Simulation summary

| Formula | Symmetry | System | Method | Remark | Result | experiment |
|---|---|---|---|---|---|---|
| Cu1 Ga1 Ir1 Mg1 | F-43m | - | r2SCAN | - | ΔH_f -0.3 eV atom⁻¹ | - |
| B2 Ta3 | P4/mbm | - | SevenNet-0 (machine-learned potential) | - | mean atomic volume 13 Å^3/atom | - |
| V3 Zn1 | P4/mmm | keeping the V3Al lattice | r2SCAN+SOC | - | average DOS within approximately ±0.2 eV of the Fermi level 0.895 states/eV per atom; mean carrier speed at the Fermi energy 2.713 10⁵ m/s | - |
| Cd3 Cu1 | Pmm2 | - | LDA | - | mean atomic volume 17 Å^3/atom | - |
| BiVO4 (bismuth orthovanadate) | C2/m | - | SevenNet-l3i5 (machine-learned potential) | without LO-TO splitting | highest-frequency Γ mode without LO–TO splitting 877 cm-1 | BiVO4 (C2/c): highest zone-centre phonon 831 cm⁻¹ (295 K, Raman scattering) |
| ordered In1.5Al0.5O3 | P-6m2 | +1.6% uniaxial deformation along [11-20] | HSE06 | - | mean ε_trans -0.595 % | - |
| Ru10 Ta1 Ti1 | Imm2 | - | PBEsol | - | mean atomic volume 14 Å^3/atom | - |
| Ga7 P5 Sb2 | R3m | keeping the In7P5Sb2 lattice | PBEsol | - | lowest optical-branch frequency at the BZ center (negative for an imaginary mode) 31.08 cm-1 | - |
| ordered Mo0.5W0.5O3 | Cmm2 | - | HSE06 | - | crystallographic density D_x 5.599 g/cc; ⟨d_NN⟩ 1.751 Å; length of lattice vector a 10.65 Å; cell length b 10.68 Å; cell parameter along the c axis 3.918 Å; mean interatomic distance between tungsten and its 6 nearest neighbouring atoms 1.933 Å | - |
| Cl4 F2 Fr1 Ru1 | P-1 | - | PBEsol | not the ground state; doubtful: the gap is so narrow that the bands may be inverted | average electron effective mass 0.87 m0 | - |
| ordered ZnAl1.5In0.5O4 | R-3m | - | r2SCAN+D3(BJ)-ATM | - | mean atomic volume 10 Å^3/atom | - |
| Mg2 Ni1 Pd1 | P4/mmm | - | r2SCAN | - | length of lattice vector a 4.219 Å; cell parameter along the c axis 3.314 Å; crystallographic density D_x 6.017 g/cc; ⟨d_NN⟩ 2.682 Å | - |